With spline MEAM (force field), we obtain for W in Im-3m a volume of 16.2 Å³/atom. In the lab, it shows a volume of 15.85 Å³/atom (298 K, diffraction).
With DFT-r2SCAN, we obtain for cadmium(II) selenide in P63/mmc a volume of 23.3 Å³/atom. In experiments on CdSe (P63mc), the volume is 28.05 Å³/atom (diffraction).